DFT (r2SCAN) run on Pb2HfTiO6 [I4mm, No. 107], substitutional In impurity at the Pb site (InPb), 1 in 8 (remark: doubtful) finished: maximum spin magnetic moment on a single atom = 0.176 Bohr magnetons
PBEsol+U run on rutile-type MnF2, (0 0 1) facet, 5.0 Å film (remark: not the ground state) finished: maximum spin magnetic moment on a single atom = 4.775 Bohr magnetons
DFT (PBE) run on KCrS2 [R-3m, No. 166] finished: maximum spin magnetic moment on a single atom = 2.970 Bohr magnetons [experimental value: ordered moment 3.04 μB (for Cr, powder neutron diffraction)]
r²SCAN+rVV10 run on RbFeCl3 [P63/mmc] finished: maximum spin magnetic moment on a single atom = 3.538 Bohr magnetons [experimental value: ordered moment 2 μB (for Fe, 1.6 K, neutron powder diffraction)]
DFT (PBEsol) run on H4CoO2Cl2 [C2/m, No. 12] finished: maximum spin magnetic moment on a single atom = 2.518 Bohr magnetons [experimental value: ordered moment 3.3 μB (for Co, roughly, in a ferrimagnetic phase that a magnetic field induces, by neutron diffraction, on a single crystal)]
TPSS run on Na3BN2 [P21/c], neutral B vacancy, 24-atom cell (remark: doubtful: the cells may be in different spin or electronic states, so their differences needn't come from the stated change) finished: maximum spin magnetic moment on a single atom = 0.107 Bohr magnetons
SCAN run on MnBi2Te4 [R-3m, No. 166], 2D sheet, 2 layers finished: maximum spin magnetic moment on a single atom = 4.331 Bohr magnetons
DFT (PBE) run on hübnerite (MnWO4), (0 0 1) facet, 7.5 Å film finished: maximum spin magnetic moment on a single atom = 4.521 Bohr magnetons
vdW-DF2 run on WTiS2Te2 [P-6m2, No. 187], neutral missing W atom (VW), 24-atom cell finished: maximum spin magnetic moment on a single atom = 0.019 Bohr magnetons
DFT (r2SCAN) run on ilmenite TiFeO3 [R-3, No. 148] finished: maximum spin magnetic moment on a single atom = 3.507 Bohr magnetons [experimental value: ordered moment 4 μB (for Fe, approximate, neutron diffraction)]
DFT (PBE) run on MnSnSbAsO8 [Cm, No. 8] finished: maximum spin magnetic moment on a single atom = 4.288 Bohr magnetons, energy of mixing ΔE_mix (reference states: MnSnAs2O8 and MnSnSb2O8, both in space group C2/m) = 12.99 meV/atom
hybrid DFT (HSE06) run on NaCrSe2, (11-20) thin film, about 8 Å thick (on the ordered crystal's own axes), with Hg for the outermost Na finished: maximum spin magnetic moment on a single atom = 3.288 Bohr magnetons
DFT (PBE) run on CoPtAuCu [Pmm2], (110) surface, 6.7 Å film finished: maximum spin magnetic moment on a single atom = 2.027 Bohr magnetons
DFT (PBE) run on YTi3O6 [R3] finished: maximum spin magnetic moment on a single atom = 0.799 Bohr magnetons, energy of mixing ΔE_mix (reference states: Y2O3 and Ti2O3, both in space group R-3c) = 77.30 meV/atom
DFT (r2SCAN) run on BaFe2P2O8 [P-1], (100) surface, 8.1 Å film finished: maximum spin magnetic moment on a single atom = 3.639 Bohr magnetons
DFT (LDA) run on LaYTa2O8 [P2, No. 3], substitutional W impurity at the Ta site (WTa) (site 2 of 2), 1 in 4 (remark: doubtful) finished: maximum spin magnetic moment on a single atom = 0.602 Bohr magnetons
DFT (r2SCAN) run on MnNiZn2Te4 [Pmm2, No. 25], under +2% of biaxial strain in the (001) plane ({001} on the underlying tetragonal axes) (remark: doubtful: the moment doesn't fit the electron count, so bands are partly filled on this k-mesh) finished: maximum spin magnetic moment on a single atom = 4.270 Bohr magnetons
HSEsol run on Ti2CrN3 [Immm, No. 71], (0 1 0) facet, 8.3 Å film finished: maximum spin magnetic moment on a single atom = 2.703 Bohr magnetons
DFT (PBE) run on GeSi2N4 [P21/m], neutral Si vacancy (site 1 of 2), 28-atom cell (remark: doubtful) finished: maximum spin magnetic moment on a single atom = 0.654 Bohr magnetons
DFT (r2SCAN) run on Zn6SSe5 [P3m1, No. 156], neutral Zn self-interstitial (Zn_i), 48-atom cell finished: maximum spin magnetic moment on a single atom = 0.000 Bohr magnetons
DFT (PBEsol) run on SnSiO4 [Cmmm, No. 65], substitutional N impurity at the O site (NO) (next to 1 Si), under +0.8% of biaxial strain in the (001) plane ({001} on the underlying tetragonal axes), 1 in 16 (remark: doubtful) finished: maximum spin magnetic moment on a single atom = 0.499 Bohr magnetons
DFT (PBEsol) run on HfSn2SiO8 [Cmmm], N substituting for O (next to 1 Si), 1 in 16 (remark: doubtful) finished: maximum spin magnetic moment on a single atom = 0.546 Bohr magnetons
DFT (r2SCAN) run on Suzuki-type Na6MnCl8 finished: maximum spin magnetic moment on a single atom = 4.442 Bohr magnetons
mBJ run on ZnNi3O4 [R-3m] finished: maximum spin magnetic moment on a single atom = 1.725 Bohr magnetons